First-principles data

CuTaS2 (copper tantalum sulfide) (No. 160) / DFT-r2SCAN / bulk elastic modulus: 135 GPa
Gd2HfOs6 intermetallic (No. 166) / DFT-r2SCAN / bulk elastic modulus: 239 GPa
MnIrAs (manganese iridium arsenide) (No. 189) / r2SCAN+rVV10 / bulk elastic modulus: 173 GPa
Rb2KRhF6 (Fm-3m) / DFT-r2SCAN / bulk elastic modulus: 43 GPa
Cr6CSb2N (No. 225), treated as non-magnetic / DFT-PBE / bulk elastic modulus: 222 GPa
open-framework Si (Si24) / DFT-r2SCAN / bulk elastic modulus: 84 GPa; vs experimental value: bulk modulus = 91 GPa (powder, synchrotron X-ray diffraction in a diamond anvil cell)
La9Hg3N4 (lanthanum mercury nitride) (No. 123), treated as non-magnetic / DFT-r2SCAN / bulk elastic modulus: 75 GPa
GdGaAl (P-6m2) / DFT-r2SCAN / bulk elastic modulus: 72 GPa
BaRu2Ge2 (I4/mmm) / DFT-r2SCAN / bulk elastic modulus: 65 GPa
MoOsSi (Pnma), no spin / DFT-r2SCAN / bulk elastic modulus: 283 GPa
LiGa3 intermetallic (No. 221) / DFT-r2SCAN / bulk elastic modulus: 56 GPa
Tl3GeTe3 (R-3) / r2SCAN+rVV10 / bulk elastic modulus: 19 GPa
Pt3B2 (platinum boride) (No. 155) / DFT-r2SCAN / bulk elastic modulus: 218 GPa
KPdO2(NO3) (No. 143) / r2SCAN+rVV10 / bulk elastic modulus: 36 GPa
LuScCo6B4 (lutetium scandium cobalt boride) (No. 191), treated as non-magnetic / DFT-r2SCAN / bulk elastic modulus: 235 GPa
delta-AlO2H (No. 58) / DFT-PBE / bulk elastic modulus: 208 GPa; vs experimental value: AlO2H (Pmn21): bulk modulus = 152 GPa (powder, static compression)
Ta3Co7B2 (R-3m) / DFT-PBE / bulk elastic modulus: 264 GPa
Ti2CuAl5 intermetallic (No. 123) / DFT-r2SCAN / bulk elastic modulus: 122 GPa
Rb5SbO4F2 (Amm2) / r2SCAN+rVV10 / bulk elastic modulus: 29 GPa
Ba2CaUO6 (barium calcium uranium oxide) (No. 225) / r2SCAN+U / bulk elastic modulus: 106 GPa
Lu4Ga2O (lutetium gallium oxide) (No. 139) / DFT-r2SCAN / bulk elastic modulus: 86 GPa
LaGdRu6C2 (lanthanum gadolinium ruthenium carbide) (No. 225) / DFT-r2SCAN / bulk elastic modulus: 218 GPa
YRh8 intermetallic (No. 139) / DFT-PBE / bulk elastic modulus: 195 GPa
Y6Se11 (yttrium selenide) (No. 6) / DFT-r2SCAN / bulk elastic modulus: 73 GPa